Simulation summary

Within DFT (PBE), ordered W0.5Mo0.5Si2 (100) (space group C2/m) (film thickness 3.9 Å) is found to have a work function of 4.43 eV. CuCrS2 (11-20) (space group R3m) (film thickness 6.9 Å) was studied in DFT (r2SCAN), where its largest spin moment on one atom equals 3.165 μB. Within HSE06@PBE, the (11-20) surface of In2GaP3 (space group P3m1) (10.1 Å film) is found to have an ionization energy of 5.65 eV. chalcopyrite AgAlSe2 (space group I-42d) was studied in DFT (PBEsol), where its volume equals 24.1 Å³/atom. In the lab, it shows a volume of 23.83 Å³/atom (diffraction).